Computed values

crystal & space group & system & functional & remark & result & lab value \\
\hline
CuAuI$_4$ & C2/c & - & hybrid DFT (HSE06) & - & cell volume per atom 40.9 Å^3/atom & - \\
vanadium(IV) telluride (VTe$_2$) & C2/m & double counting: fixed, kelvin: 600 & PBEsol+DMFT at 600 K with a fixed double counting, paramagnetic & - & paramagnetic DMFT band gap 0.0 eV; DMFT quasiparticle mass enhancement m*/m$_b$ 2.2; DMFT-calculated electronic heat capacity coefficient per f.u. 18.8 mJ/(mol K²); max. long-lived local moment m$_z$ (DMFT, PM phase) 1.1 μ_B; largest instantaneous local magnetic moment along one axis from DMFT 2.18 μ_B & - \\
NaBaP & P6$_3$/mmc & - & hybrid DFT (HSE06) & - & calculated bandgap energy 1.29 eV & - \\
KInO$_2$ & I$\bar{4}$2d & compare: structure & RPBE against the same structure & - & RPBE energy above the lower-energy polymorph in the attempt's report -2 meV/atom & - \\
Fe$_3$CoPt$_2$ & P$\bar{3}$m1 & - & DFT-PBE & - & formation energy from the elements -0.03 eV atom⁻¹ & - \\
Ba6N3I2Cl & P-3m1 & - & DFT (r2SCAN) & - & volumetric mass density 5.24 g/cm3; decomposition energy (negative if stable) 1 meV/atom; cohesion energy 3.91 eV atom⁻¹ & - \\
Ba(OH)2·2H2O & Cm & - & r2SCAN+rVV10 & - & magnetic moment per atom 0.00 μB per atom & - \\
Ti$_4$GaC$_3$ MAX phase & - & - & DFT (r2SCAN) & - & volumetric mass density 5.18 g/cm3; decomposition energy (negative if stable) -3 meV/atom; cohesion energy 6.49 eV atom⁻¹; density of states at the Fermi level 0.22 per eV per atom & - \\
Pb$_2$TiTcO$_6$ & Amm2 & - & r2SCAN+U & - & largest atom-resolved magnetic moment 1.49 μ_B; magnetic polarization J 0.00 T; energy change from FM to the most stable non-FM ordering -306 meV per magnetic atom & - \\
GaAlO$_3$ & R32 & - & hybrid DFT (HSE06) & - & calculated direct band gap 6.18 eV & GaAlO3 (alloy, R-3c): band gap = 6.45 eV (film, XPS energy-loss onset) \\
Cu2TiF8 & P-1 & - & r2SCAN+U & - & largest atom-resolved magnetic moment 0.75 μ_B; magnetic polarization J 0.00 T; energy change from FM to the most stable non-FM ordering -176.1 meV per magnetic atom & - \\
Mg$_2$HgF$_6$ & P$\bar{3}$1m & - & DFT-PBEsol & - & volumetric mass density 5.25 g/cm3 & - \\
Li3TaS4 & I-42m & - & r2SCAN+rVV10 & - & cell volume per atom 21.3 Å^3/atom & - \\
Cd$_3$Si$_8$P$_8$Br$_6$ & P312 & - & r2SCAN+rVV10 & - & magnetic moment per atom 0.00 μB per atom & - \\
Sr$_3$AsN & Pnma & - & DFT-PBE & - & cell volume per atom 26.8 Å^3/atom & - \\
MgNi$_3$B$_2$ & P6/mmm & - & DFT (r2SCAN) & - & bulk modulus B 201 GPa & - \\
WB$_3$P$_5$ & P6$_3$mc & compare: mixture & LDA against the same mixture & - & ΔE$_{LDA}$ vs. competing-phase mixture 40 meV/atom & - \\
CdAs$_2$Te$_4$ & R$\bar{3}$m & - & DFT (r2SCAN) & - & gravimetric O$_2$ uptake in the first step 6.2 % & - \\
K$_2$CuRhCl$_6$ & Fm$\bar{3}$m & - & hybrid DFT (HSE06) & - & calculated direct band gap 2.06 eV & - \\
BaCuFeS$_3$ & Ama2 & - & DFT (r2SCAN) & - & cell volume per atom 22.2 Å^3/atom & - \\
Li$_2$Y$_3$CuGe$_3$ & Amm2 & - & DFT-PBEsol & metallic, and in good metals electrons carry most of the heat & average sound velocity v$_m$ 3.48 km/s; maximum sound velocity over all directions 5.63 km/s; lowest elastic wave velocity along any direction 2.75 km/s; acoustic impedance Z (polycrystal) 28.2 MRayl; minimum lattice thermal conductivity at room temperature (Cahill model) 0.82 W/m-K & - \\
In$_2$TiCl$_6$ & Fm$\bar{3}$m & - & r2SCAN+rVV10 & - & cell volume per atom 25.2 Å^3/atom & - \\
PaNi & Fd$\bar{3}$m & - & DFT (r2SCAN) & - & largest atom-resolved magnetic moment 0.71 μ_B; magnetic polarization J 0.33 T; Fermi-level spin polarization magnitude 82 %; energy change from FM to the most stable non-FM ordering 30 meV per magnetic atom & - \\
MnPdF$_6$ & R$\bar{3}$ & - & DFT (r2SCAN) & - & formation energy from the elements -2.22 eV atom⁻¹ & - \\